r2SCAN+U run on monoclinic RbSrFe3O6 [P2_1, No. 4] finished: magnetization allowing for noncollinear spins = 0.00 T, net magnetic moment per magnetic atom with unconstrained spin directions = 0.00 μ_B
r2SCAN+U run on orthorhombic NiFeHfO5 [Pbam, No. 55] finished: formation energy per atom = -2.18 eV per atom
r2SCAN+rVV10 with independent particles and G0W0's gap, at long wavelengths run on monoclinic indium sesquitelluride (In2Te3) [Cc, No. 9], gap: G0W0, wavelength: 589, thickness: 500 finished: independent-particle refractive index in the long-wavelength limit = 2.96, Δn(ω→0) in the IPA = 0.045
hybrid DFT (HSE06) run on triclinic bromine(V) fluoride (BrF5) [P-1, No. 2] finished: calculated electronic band gap = 5.52 eV
r2SCAN+U run on Sr2CoPdO4 [Pm] finished: formation energy per atom = -1.98 eV per atom
DFT (r2SCAN) run on orthorhombic YFeAl [Pnma, No. 62] finished: maximum atomic magnetic moment μ_max = 2.74 μ_B, μ_0M_s = 0.00 T, magnitude of the spin polarisation P at the Fermi energy = 0.00 %, energy of the lowest non-ferromagnetic order relative to the ferromagnetic state = -55 meV per magnetic atom [observed: YFeAl (MgZn2 type, P63/mmc): saturation moment per atom = 0.033 μB]
DFT (r2SCAN) run on cubic CrRuAl3 [Pm-3m, No. 221] finished: cell volume per atom = 14.5 Å^3/atom
DFT (r2SCAN) run on Ta3Fe2Si [Pc] finished: formation energy per atom = -0.33 eV per atom
DFT (r2SCAN) run on hexagonal dysprosium ferrite (DyFeO3) [P6_3cm, No. 185] finished: formation energy per atom = -2.82 eV per atom [observed: DyFeO3 (Pnma): formation enthalpy = -1379 kJ/mol (compiled experimental thermochemistry)]
PBEsol+DMFT at 600 K run on monoclinic CuV8O20 [P2/m, No. 10], double counting: following, bands: pbesol, kelvin: 600 finished: magnetic-ion share of the DMFT DOS at the gap edge where that share is smaller (0 if gapless or if a wide band sets the gap) = 0.00 %
r2SCAN+rVV10 run on monoclinic As2Se2S [C2/m, No. 12], (101) surface finished: γ_surf = 0.24 J m-2
DFT (r2SCAN) run on tetragonal ZnIr2W2O10 [P4_2/mnm, No. 136], (110) surface finished: γ_surf = 1.42 J m-2